{"formula": "TlI-type SnS", "xc": "r2SCAN+rVV10", "E_f [eV atom⁻¹]": -0.5, "experimental value": "SnS (Pnma): formation enthalpy -100 kJ/mol (298 K)"}
{"formula": "Zn3WN4", "sg": "Pmn21", "case": "start: r²SCAN", "xc": "G₀W₀@r2SCAN", "minimum direct gap from r²SCAN-based G₀W₀ [eV]": 4.02, "G₀W₀/r²SCAN gap difference Eg(direct) − Eg(fundamental) [eV]": 0.24}
{"formula": "Ta5N6", "sg": "P6_3/mcm, #193", "xc": "r2SCAN, quasi-harmonic to first order", "direction-averaged linear expansion coefficient αL(300 K) computed with the r2SCAN functional [10⁻⁶/K]": 5.6, "mean linear CTE (300–1000 K, r2SCAN) [10⁻⁶/K]": 6.77, "r2SCAN Grüneisen parameter γ at 300 K": 1.83, "constant-volume thermal pressure coefficient at 300 K from the r2SCAN functional [MPa/K]": 5.11}
{"formula": "Pt3ZnO6", "sg": "Cmmm, #65", "xc": "HSE06", "theoretical Eg^dir [eV]": 1.31, "ρ_calc [g cm⁻³]": 11.19, "energy relative to competing phases [meV/atom]": -30}
{"formula": "CH2ClF", "sg": "P21", "xc": "HSE06", "theoretical Eg [eV]": 7.7}
{"formula": "FeB2", "sg": "Pnma, #62", "case": "(100) slab, spin polarization neglected", "xc": "PBEsol", "surface energy [J m-2]": 3.2}
{"formula": "Zn8Ac3", "sg": "Immm, #71", "xc": "r2SCAN, with independent particles", "extinction coefficient k of the film at 365 nm": 2.66, "optical constant n of the film at a wavelength of 365 nm": 2.10}
{"formula": "W2Ba3O9", "sg": "R-3c, #167", "xc": "r2SCAN", "E_f [eV atom⁻¹]": -2.9}
{"formula": "Sn2SiTe6", "sg": "C2/c, #15", "xc": "AMSET without the carriers' screening of phonons (r2SCAN's bands fitted to HSE06's, with spin-orbit coupling)", "AMSET carrier mobility at a p-type doping level of 10¹⁹ cm⁻³ and T = 600 K [cm² V⁻¹ s⁻¹]": 11}
{"formula": "Fe3ZrSi2", "sg": "P6/mmm, #191", "case": "temperature: 300", "xc": "self-consistent phonons (a learned potential corrected by r2SCAN, on DFT's structure as the potential relaxed it when warm)", "lowest static phonon frequency in the supercell at 300 K (SCPH, r2SCAN-corrected potential) [cm-1]": 70, "lowest static phonon frequency among unit-cell-doubling modes at 300 K from SCPH using an r²SCAN-corrected interatomic potential [cm-1]": 81, "static frequency of the lowest-lying zone-centre optic mode at 300 K by SCPH with an interatomic potential corrected to the r2SCAN level [cm-1]": 93, "SCPH anharmonicity parameter σ at T = 300 K with quantum nuclear motion, using an interatomic potential corrected to the r2SCAN level": 0.13, "SCPH atomic volume at 300 K using an r2SCAN-corrected potential [Å³/atom]": 13.68, "vibrational free energy at 300 K from SCPH with an r2SCAN-corrected potential [meV/atom]": 12.2}
{"formula": "AlNi2Ge3", "sg": "P-4m2, #115", "xc": "PBEsol", "theoretical Eg [eV]": 0.0}
{"formula": "vacancy-ordered double perovskite SnRb2Cl6", "xc": "r2SCAN", "average volume per atom [Å³/atom]": 29, "experimental value": "volume 28.94 Å³/atom (diffraction)"}
{"formula": "SnS2C2N2", "sg": "P-1, #2", "xc": "HSE06", "smallest HSE06 direct gap between the first and second conduction bands near the band edge (up to 5 eV) [eV]": 0.52, "larger of the average electron and hole effective masses in HSE06 [m_0]": 1.43}
{"formula": "ilmenite-type LiAsO3", "sg": "R-3, #148", "xc": "Boltzmann equation in r2SCAN", "fraction of the phonon thermal conductivity carried by interband tunneling at 300 K (r2SCAN BTE) [%]": 1.95, "lattice thermal conductivity anisotropy ratio κ_max/κ_min at 300 K (BTE, r2SCAN)": 3.94, "300 K lattice thermal conductivity (LTC) in the lowest-κ direction from r2SCAN Boltzmann transport calculations [W m-1 K-1]": 7.26, "mean relative phonon linewidth at 300 K (BTE, r2SCAN) [%]": 1.50, "κl,avg at T = 300 K (r²SCAN) [W m-1 K-1]": 21.5}
{"formula": "InNa3O3", "sg": "P2_1/c, #14", "case": "temperature: 300", "xc": "derived from AMSET without the carriers' screening of phonons (r2SCAN's bands fitted to HSE06's, with spin-orbit coupling), and from the phonons' Boltzmann equation (r2SCAN)", "n-type zT_max at 900 K with κ_lat extrapolated from 300 K": 0.1974}
{"formula": "Fe4YP12", "sg": "Im-3, #204", "xc": "r2SCAN", "G [GPa]": 127, "modulus of elasticity [GPa]": 303}
{"formula": "RhNbSb", "sg": "F-43m, #216", "case": "(331) slab", "xc": "r2SCAN", "surface energy [J m-2]": 1.2}
{"formula": "BaO4", "sg": "C2/c, #15", "xc": "r2SCAN+rVV10", "highest magnetic moment on any atom [μB]": 0.42, "μ_0M_s [T]": 0.33, "absolute DOS spin polarization at EF [%]": 100, "lowest energy among non-FM spin configurations, referenced to FM [meV per magnetic atom]": 8}
{"formula": "AgNiLa", "sg": "Cmcm, #63", "xc": "r2SCAN, with independent particles", "extinction coefficient k of the film at 248 nm": 2.20, "optical constant n of the film at a wavelength of 248 nm": 1.39}
{"formula": "WVMg2O6", "sg": "P1, #1", "xc": "r2SCAN+U", "E_f [eV atom⁻¹]": -2.6}
{"formula": "V2Si2O7", "sg": "P-1", "case": "start: r²SCAN", "xc": "G₀W₀@r2SCAN", "G₀W₀(r²SCAN) bandgap [eV]": 2.60, "minimum spin-conserving direct band gap (r2SCAN+G0W0) [eV]": 2.61, "CBM spin splitting (G0W0, r²SCAN starting point) [eV]": 0.00, "VBM spin splitting from G0W0 with an r2SCAN starting point [eV]": 0.00}
{"formula": "MgZrRh", "sg": "P4/nmm", "xc": "r2SCAN", "G [GPa]": 55, "modulus of elasticity [GPa]": 137}
{"formula": "MoInO3", "sg": "P-1, #2", "xc": "r2SCAN+U", "average volume per atom [Å³/atom]": 13}
{"formula": "Ni2TbSi2", "sg": "I4/mmm, #139", "xc": "r2SCAN", "G [GPa]": 78, "modulus of elasticity [GPa]": 200}